First-principles data

Compound & Symmetry & Case & Method & Remark & Result & lab value \\
\hline
VTiNbS$_6$ & Cm & -2.25% uniaxial strain along [010], other dimensions held & r2SCAN+D3(BJ) & - & magnetic moment 0.2 μB per atom & - \\
HfTiVTe$_6$ & P3m1 & +0.8% biaxial strain in the (0001) plane & PBEsol+DMFT & - & largest lasting moment of a d shell in the paramagnet 1.602 μB; largest instantaneous moment of a d shell 2.333 μB; mass enhancement of the quasiparticles 2.400 & - \\
ordered Ga$_{0.6}$Al$_{0.4}$P$_{0.8}$As$_{0.2}$ & R3m & - & PBE0 & - & calculated band gap 2.6 eV & - \\
C$_6$H$_{18}$SSi$_2$ & C2/c & - & r2SCAN+rVV10 & - & volume 10 Å³ per atom & volume 10.43 Å³/atom (100 K, diffraction) \\
Ca$_2$ScIn$_3$O$_8$ & Cm & - & HSE06 & - & lattice constant a 10.47 Å; lattice constant b 3.174 Å; lattice constant c 10.46 Å; density 5.707 g/cm³; mean distance to the nearest neighbour 2.148 Å; β of the conventional cell 90.03 ° & - \\
Ir5Al & P4/mmm & on the lattice of Au5Al & r²SCAN & - & density of states within about 0.2 eV of the Fermi level 1.303 states/eV per atom & - \\
Ti$_2$CrIr$_2$NiAl$_2$ & P$\bar{4}$m2 & - & r²SCAN & doubtful & bulk modulus 196 GPa & - \\
alpha-titanium trichloride & - & - & LDA & - & volume 20 Å³ per atom & volume 24.04 Å³/atom (diffraction) \\
Hf2SnSiO8 & Imm2 & - & AM05 & - & calculated band gap 2.6 eV & - \\
C$_{12}$H$_{14}$Cl$_4$N$_4$O$_2$Pt & P$\bar{1}$ & at 1.5 GPa & MN15 & - & calculated band gap 4.7 eV & - \\
Fe$_4$N$_3$ & I4/mmm & spins ferromagnetic & PBEsol & - & volume 9 Å³ per atom & - \\
MgSn$_2$Sb$_2$ & R$\bar{3}$m & on the lattice of MgSn2As2 & PET-MAD-S 1.6 (machine-learned potential) & - & elastic constant C44 59.50 GPa; Poisson's ratio (Hill average) 0.326; longitudinal speed of sound in a polycrystal 4.461 km/s; transverse speed of sound in a polycrystal 2.267 km/s; elastic Debye temperature 261.5 K & - \\
tin telluride & Pnma & +1.8% shear strain between [010] and [001] & LDA & doubtful: the gap is so narrow that the bands may be crossed or inverted & calculated smallest direct gap 0.532 eV & unstrained SnTe (NaCl type, Fm-3m): band gap 0.18 eV (at L) \\
perovskite yttrium chromite & - & +0.8% uniaxial strain along [100] & PBEsol & not the ground state & magnetic moment 0.6 μB per atom & - \\
CsCaSbCl6 & P312 & - & revTPSS & - & median energy of the optical transitions 7.478 eV & - \\
C$_4$H$_6$N$_2$Se$_3$ & P2$_1$/c & - & r2SCAN+D4 & - & electron effective mass 2.67 electron masses & - \\